Crystal	Symmetry	System	Functional	Remark	Calculated E_g (direct) [eV]	experiment
ordered Mg0.2Zn0.8O	Cm	+1% biaxial strain in the (100) plane	r2SCAN meta-GGA	-	1.581	Mg0.2Zn0.8O (alloy, Fm-3m): smallest direct gap = 4.73 eV (film, abstract says band gap)
PbGeSi4	Imm2	-	DFT (PBE)	doubtful: the gap is so narrow that the bands may be crossed or inverted	0.072	-
InGaAl2P4	P3m1	-1.5% biaxial strain in the (0001) plane	PBE0	-	2.797	-
trigonal Ge2Sb2Te5	-	-1% uniaxial strain along [1-100]	PBE0@PBE	-	0.992	unstrained Ge2Sb2Te5 (hexagonal, P-3m1): optical gap = 0.5 eV
CuGaAsCl	I212121	-2.4% biaxial strain in the (100) plane, other dimensions held	r2SCAN meta-GGA	-	0.765	-
Ca2TiSnO6	Amm2	-	r2SCANh	-	4.613	-
HfSiO4	P-3m1	-	r2SCAN meta-GGA	-	4.356	-
Sc5AlN6	P2/m	-	mBJ	-	1.127	-
SnGe2Si3N8	Pm	+2.4% biaxial strain in the (001) plane	DFT (PBEsol)	-	2.354	-
BaPbSn2O6	Amm2	-	PBE0	-	3.321	-
ordered Hf0.25Zr0.75O2	Pmm2	-0.8% biaxial strain in the (100) plane	HSE06@PBE	-	6.203	-
Sn2S3Te	R-3m	-1% uniaxial strain along [11-20]	DFT (PBEsol)	doubtful: the gap is so narrow that the bands may be crossed or inverted	0.070	-
Y3GaAl4O12	R3	-	DFT-LDA	-	3.641	-
Y2Al3BN6	Cm	at 6 GPa	HSEsol	-	3.325	-
ScAl3C3	P63/mmc	+2.25% biaxial strain in the (0001) plane, other dimensions held	MS2	-	1.721	-
PbBi2TiO6	R3	+2% biaxial strain in the (0001) plane, other dimensions held	DFT (PBEsol)	-	2.393	-